| Crystal | Symmetry | Case | Functional | Result | experiment |
|---|---|---|---|---|---|
| PdPt₃Si₄ | Pm | - | MACE-MPA-0 (machine-learned potential) | formation energy from the elements -0.7 eV atom⁻¹ | - |
| ScInGa2O6 | R3 | -0.75% biaxial strain in the (0001) plane | PBE | m_e* 0.29 m0 | - |
| Zn₂SrCO | P3m1 | - | SevenNet-l3i5 (machine-learned potential) | atomic volume 15 Å3/atom | - |
| ZnCdMg₆S₈ | Cmmm | - | MACE-MPA-0 (machine-learned potential) | formation energy from the elements -1.2 eV atom⁻¹ | - |
| ZrTiSiGe | Pmm2 | +3% uniaxial strain along [100] | PBEsol | density of states N(E) averaged over approximately E_F ± 0.2 eV 0.546 states/eV per atom; average Fermi velocity 3.682 10⁵ m/s; ΔE vs. the undeformed cell 6.594 meV per atom; longitudinal stress in uniaxial tension (+) or compression (−) 4.049 GPa | - |
| VScBr₆ | P-31m | -1% axial strain in the [1-100] direction | optB88-vdW | density of states N(E) averaged over approximately E_F ± 0.2 eV 0.735 states/eV per atom; electron spin polarization in an energy window around E_F 100 %; maximum site-projected spin moment 1.903 μ_B | - |
| MnNi | P4/mmm | - | PBEsol | atomic volume 11 Å3/atom | volume 11.89 Å³/atom (diffraction) |
| Co₂PdPtSi₄ | Pm | -2% axial strain in the [010] direction | MACE-MPA-0 (machine-learned potential) | ΔE vs. the undeformed cell 1.457 meV per atom; longitudinal stress in uniaxial tension (+) or compression (−) -1.738 GPa | - |
| AlRuLa₂O₆ | P4/mmm | - | LAK | density of states N(E) averaged over approximately E_F ± 0.2 eV 0.160 states/eV per atom; electron spin polarization in an energy window around E_F -96.59 % | - |
| GeSc2SeTe3 | Imm2 | - | PBEsol | atomic volume 27 Å3/atom | - |
| HfW2N3 | P-3m1 | on the lattice of HfNb2N3 | PBEsol | density of states N(E) averaged over approximately E_F ± 0.2 eV 0.411 states/eV per atom | - |
| Cr₉Ag₂O₁₉ | C2/m | - | PBE+U | atomic volume 12 Å3/atom | - |